Simulation summary

CaMgCo$_{4}$S$_{8}$ [#216]
functional: DFT (LDA)
remark: doubtful
directionally averaged hole effective mass (harmonic mean): 1.667 m₀

WTeSe [#12], freestanding sheet, 1-layer slab
functional: rev-vdW-DF2
directionally averaged hole effective mass (harmonic mean): 0.441 m₀

B$_{2}$Al$_{2}$AsPSb$_{2}$ [#160]
functional: DFT-PBEsol
directionally averaged hole effective mass (harmonic mean): 0.237 m₀

GeCrTe$_{3}$ [#148]
functional: r2SCAN+rVV10
directionally averaged hole effective mass (harmonic mean): 0.413 m₀
maximum local spin moment: 3.314 Bohr magnetons
observed: ordered moment 3 μB (layered van der Waals crystal, ferromagnetic, single crystal, for Cr, 10 K, magnetization)

CdCo$_{2}$Sb$_{2}$P$_{6}$O$_{24}$ [#148]
functional: PBE+U
directionally averaged hole effective mass (harmonic mean): 4.184 m₀
maximum local spin moment: 3.118 Bohr magnetons

BaSrCa$_{2}$F$_{8}$ [#10]
functional: DFT-PBE
remark: doubtful
directionally averaged hole effective mass (harmonic mean): 3.528 m₀

vacancy-ordered double perovskite rubidium hexachloropalladate
functional: DFT (LDA)
remark: doubtful
directionally averaged hole effective mass (harmonic mean): 1.200 m₀

K2BiAsSnS6 [P3]
functional: RPBE
directionally averaged hole effective mass (harmonic mean): 0.861 m₀

monoclinic InSe [C2/m]
functional: DFT (r2SCAN)
directionally averaged hole effective mass (harmonic mean): 0.317 m₀
observed: InSe (3-layer polytype, R3m): hole mass 0.73 m_e (in the basal plane, photoluminescence of acceptor levels)

SnSiGe$_{4}$N$_{8}$ [#12]
functional: DFT (LDA)
directionally averaged hole effective mass (harmonic mean): 0.798 m₀
ΔE$_{mix}$ vs. Imma SnGe$_{2}$N$_{4}$ and Imma SiGe$_{2}$N$_{4}$: 30.60 meV/atom

Mg$_{3}$ZnCd$_{2}$Te$_{6}$ [#157]
functional: DFT-PBEsol
directionally averaged hole effective mass (harmonic mean): 0.284 m₀
Voigt–Reuss–Hill shear modulus: 13.18 GPa
Hill-averaged Young's modulus: 35.62 GPa
frequency of the highest optical mode at Γ in the computed cell: 253.6 cm-1
ΔE$_{mix}$ vs. P3m1 MgZnTe$_{2}$ and P3m1 MgCdTe$_{2}$: -3.432 meV/atom
ν$_{H}$: 0.351

In$_{2}$Ga$_{3}$BAl$_{2}$P$_{8}$ [#6]
functional: SCAN
directionally averaged hole effective mass (harmonic mean): 0.265 m₀

SnSi3CGe3 [Cm]
functional: BLYP
directionally averaged hole effective mass (harmonic mean): 0.190 m₀

GaAl$_{4}$As$_{5}$ [#82]
functional: DFT (r2SCAN)
directionally averaged hole effective mass (harmonic mean): 0.239 m₀

ZnHfO$_{3}$ [#161]
functional: DFT-PBEsol
directionally averaged hole effective mass (harmonic mean): 2.697 m₀

ZrSnSi2SO7 [Cm]
functional: DFT (LDA)
directionally averaged hole effective mass (harmonic mean): 1.221 m₀
ΔE$_{mix}$ vs. Cm Zr$_{2}$Si$_{2}$SO$_{7}$ and Cm Sn$_{2}$Si$_{2}$SO$_{7}$: -31.79 meV/atom